Simulation summary

HgCd7S6Te2 (space group P3m1) by SevenNet-0 (machine-learned potential) -> volume 28.7 Å³/atom
FeNi3B2 (space group Fmm2), (100) biaxial strain, ε = +1.5% by PET-OMat-S (machine-learned potential) -> volume 8.9 Å³/atom
CaGd2OS3 (space group Pnma) by PBE+U -> volume 21.4 Å³/atom
ScSi2NbO8 (space group I-4m2), (001) biaxial strain, ε = +3.6% by MACE-MPA-0 (machine-learned potential) -> volume 11.4 Å³/atom
Li2NbOsO6 (space group R3), (0001) biaxial strain, ε = +2.4% by SevenNet-0 (machine-learned potential) -> volume 11.0 Å³/atom
Ga2PAs (space group P3m1), (10-10) biaxial strain, ε = -1% by GFN1-xTB (tight binding) -> volume 22.9 Å³/atom
lithium niobite (LiNbO2), at 1.5 GPa by PBE+SOC -> volume 9.6 Å³/atom; vs lab value: LiNbO2 (P63/mmc) at ambient pressure: volume = 9.66 Å³/atom (diffraction)
Ba2ZrTiS6 (space group Pmm2) by DFT (PBE) -> volume 24.4 Å³/atom
Zr6TiN7 (space group R-3m), (0001) biaxial strain, ε = +1% by PET-OMat-S (machine-learned potential) -> volume 11.9 Å³/atom
zincblende SiGe (space group F-43m) by GFN1-xTB (tight binding) -> volume 23.1 Å³/atom
CuAl3 (space group Cmmm) by AM05 -> volume 14.7 Å³/atom
In3GaAlAs5 (space group Cm) by DFT (PBE) -> volume 27.1 Å³/atom